Computed values

When AlSb (Pa-3) is calculated with PET-OMat-S (machine-learned potential), the atomic volume is 27.5 Å^3/atom. Experiment gives AlSb (F-43m) a volume of 28.86 Å³/atom (diffraction).